Computed values

Calculations on MnHfGe (P-62m) (under uniaxial strain of +0.75% in the [0001] direction) with WC (remark: doubtful: the result may owe much to the strain of another method's geometry) yield an electronic DOS in a window of about ±0.2 eV centered on the Fermi energy of 0.936 states/eV per atom, a spin polarization ratio near the Fermi energy of -42.21 % and a largest atomic spin magnetic moment of 1.810 μB.

Calculations on half-Heusler PtMnSb with DFT-r2SCAN yield an electronic DOS in a window of about ±0.2 eV centered on the Fermi energy of 0.301 states/eV per atom, a ⟨vF⟩ of 8.150 10⁵ m/s, a spin polarization ratio near the Fermi energy of 41.96 % and a largest atomic spin magnetic moment of 4.118 μB. As measured, it has an ordered moment of 4.02 μB (for Mn, XMCD sum rules).

Calculations on AgNb (P4/nmm) (+1% equibiaxial strain in (001)) with MS2 yield an electronic DOS in a window of about ±0.2 eV centered on the Fermi energy of 0.751 states/eV per atom and a ⟨vF⟩ of 4.087 10⁵ m/s.

Calculations on Ti2Cl3I3 (Amm2) (-0.5% uniaxial strain along [100]) with optB88-vdW (remark: doubtful) yield an electronic DOS in a window of about ±0.2 eV centered on the Fermi energy of 0.549 states/eV per atom.

Calculations on BaFeSTe (Pmm2) with DFT-PBE yield an electronic DOS in a window of about ±0.2 eV centered on the Fermi energy of 0.905 states/eV per atom, a spin polarization ratio near the Fermi energy of -59.05 % and a largest atomic spin magnetic moment of 2.529 μB.

Calculations on AuNi4Co2Fe (Pmm2) (+1% equibiaxial strain in (100)) with DFT-PBE yield an electronic DOS in a window of about ±0.2 eV centered on the Fermi energy of 1.005 states/eV per atom, a spin polarization ratio near the Fermi energy of -68.29 % and a largest atomic spin magnetic moment of 2.691 μB.

With RPBE, we obtain for TaSc (P4/mmm) an electronic DOS in a window of about ±0.2 eV centered on the Fermi energy of 1.141 states/eV per atom and a ⟨vF⟩ of 3.493 10⁵ m/s.

With DFT-PBE, we obtain for rock-salt EuS (remark: doubtful) an electronic DOS in a window of about ±0.2 eV centered on the Fermi energy of 0.726 states/eV per atom and a spin polarization ratio near the Fermi energy of 82.94 %.